Computed values

PbOF in P2/c by DD-r²SCANH with spin-orbit coupling -> difference between the lowest direct and fundamental band gaps (E_dir − E_g) in DD-r2SCANH 0.00 eV
sulvanite copper niobium selenide in P-43m by DD-r²SCANH with spin-orbit coupling -> calculated energy gap 2.4 eV; vs experiment: band gap = 2.13 eV (optical)